Calculated properties

[PET-OMat-S (machine-learned potential)] monoclinic Nb6C5 (space group C2/m), -2.4% uniaxial strain along [100]: volume = 12.3 Å³/atom; vs observed: unstrained Nb6C5 (C2/m): volume 12.00 Å³/atom (diffraction)
[r2SCAN] SnPbSeTe (space group P4/mmm): volume = 31.1 Å³/atom
[PBEsol] Al₂B₂N₃P (space group Cm): volume = 10.7 Å³/atom
[PBE] BaLi2SnSe4 (space group P-421m): volume = 30.6 Å³/atom